[rev-vdW-DF2] Pt [Fm-3m]: mean atomic volume = 15.5 A^3/atom [experimental value: volume 15.09 Å³/atom (diffraction)]
[DFT-PBE] Sn₂Sc₂Te₅ [No. 8]: bulk elastic modulus = 35 GPa